Calculated properties

compound, space group, case, lab value, functional, result
sodium silver selenide NaAgSe, "P4/nmm, no. 129", -, -, PBEsol, unit-cell parameter a 4.199 Å; unit cell dimension c 7.200 Å; ρ_calc 5.490 g/cm³; average nearest-neighbor distance 2.826 Å; average distance between Se and its 9 nearest neighbours 2.906 Å
PtSSe, -, two-dimensional (2D) nanosheet, -, PBE+D3(BJ), unit-cell parameter a 3.619 Å; average nearest-neighbor distance 2.442 Å; distance between the outermost atomic planes 2.573 Å
zirconium ruthenium carbide ZrRu₃C, "Pm3̄m, no. 221", -, -, PBE, unit-cell parameter a 4.090 Å; ρ_calc 9.864 g/cm³; average nearest-neighbor distance 2.214 Å; average distance between Zr and its 12 nearest neighbours 2.892 Å
InGaS2, -, "sheet, two layers, turned 180°, S over S", -, PBE+D3(BJ), unit-cell parameter a 3.722 Å; average nearest-neighbor distance 2.446 Å; distance between the outermost atomic planes 13.54 Å; centre-to-centre interlayer spacing 8.586 Å
BiSbSeTe₂, -, "two-dimensional (2D) nanosheet, bilayer, parallel stacking, Te over Sb", -, r2SCAN+D3(BJ), unit-cell parameter a 4.235 Å; average nearest-neighbor distance 3.010 Å; distance between the outermost atomic planes 17.57 Å; centre-to-centre interlayer spacing 10.42 Å
tin sulfide SnS₂, -, "two-dimensional (2D) nanosheet, 2L, θ = 180°, S aligned over a deeper S atom", -, PBE+D3(BJ), unit-cell parameter a 3.663 Å; average nearest-neighbor distance 2.583 Å; distance between the outermost atomic planes 8.828 Å; centre-to-centre interlayer spacing 5.863 Å
Mo4S2Se5Te, P3m1, -, -, PBE+D3(BJ), unit-cell parameter a 3.267 Å; unit cell dimension c 25.32 Å; ρ_calc 6.884 g/cm³; average nearest-neighbor distance 2.503 Å; average distance between Mo and its 6 nearest neighbours 2.519 Å
MoTe2, -, "sheet, two layers, turned 180°, Te over Te", -, rev-vdW-DF2, unit-cell parameter a 3.530 Å; average nearest-neighbor distance 2.729 Å; distance between the outermost atomic planes 11.42 Å; centre-to-centre interlayer spacing 7.787 Å
tantalum tungsten molybdenum phosphide TaWMo₂P₄, "Pmm2, no. 25", -, -, r²SCAN, unit-cell parameter a 3.250 Å; length of lattice vector b 6.443 Å; unit cell dimension c 5.645 Å; ρ_calc 9.561 g/cm³; average nearest-neighbor distance 2.464 Å; average distance between P and its 6 nearest neighbours 2.475 Å
matlockite-type BaFI, P4/nmm, -, a = 4.66 Å (PbFCl type); BaFI (P4/nmm): density = 5.45 g/cm³ (Eu-doped), PBE, unit-cell parameter a 4.636 Å; ρ_calc 5.162 g/cm³; average nearest-neighbor distance 3.009 Å; average distance between I and its 18 nearest neighbours 4.068 Å
ordered Sn₀.₅Ge₀.₅O₂, "P4̄2₁m, no. 113", -, -, r²SCAN, unit-cell parameter a 4.588 Å; unit cell dimension c 6.100 Å; ρ_calc 6.604 g/cm³; average nearest-neighbor distance 1.923 Å; average distance between Ge and its 6 nearest neighbours 1.915 Å
chalcopyrite AgInSe2, I-42d, -, "a = 6.104, c = 11.714 Å (powder, X-ray diffraction), density = 5.81 g/cm³ (chalcopyrite, X-ray)", r²SCAN, unit-cell parameter a 6.151 Å; unit cell dimension c 11.87 Å; ρ_calc 5.627 g/cm³; average nearest-neighbor distance 2.621 Å; average distance between In and its 4 nearest neighbours 2.609 Å
Cr₂S₂Se, -, "two-dimensional (2D) nanosheet, 2L, θ = 180°, S atop Cr", -, PBE+D3(BJ), unit-cell parameter a 3.407 Å; average nearest-neighbor distance 2.246 Å; distance between the outermost atomic planes 16.25 Å; centre-to-centre interlayer spacing 9.552 Å
TiClF, "P6₃/mmc, no. 194", -, -, LDA, unit-cell parameter a 4.037 Å; unit cell dimension c 7.761 Å; ρ_calc 3.102 g/cm³; average nearest-neighbor distance 2.070 Å; average distance between Ti and its 2 nearest neighbours 1.940 Å
ordered Si₀.₅Ge₀.₅, "P6̄m2, no. 187", -, -, PBEsol, unit-cell parameter a 3.902 Å; unit cell dimension c 6.442 Å; ρ_calc 3.937 g/cm³; average nearest-neighbor distance 2.378 Å; average distance between Ge and its 4 nearest neighbours 2.411 Å
Bi₂Se₂Te, -, "two-dimensional (2D) nanosheet, 2L, θ = 180°, Se atop Te", -, r2SCAN+D3(BJ), unit-cell parameter a 4.223 Å; average nearest-neighbor distance 2.939 Å; distance between the outermost atomic planes 17.34 Å; centre-to-centre interlayer spacing 10.07 Å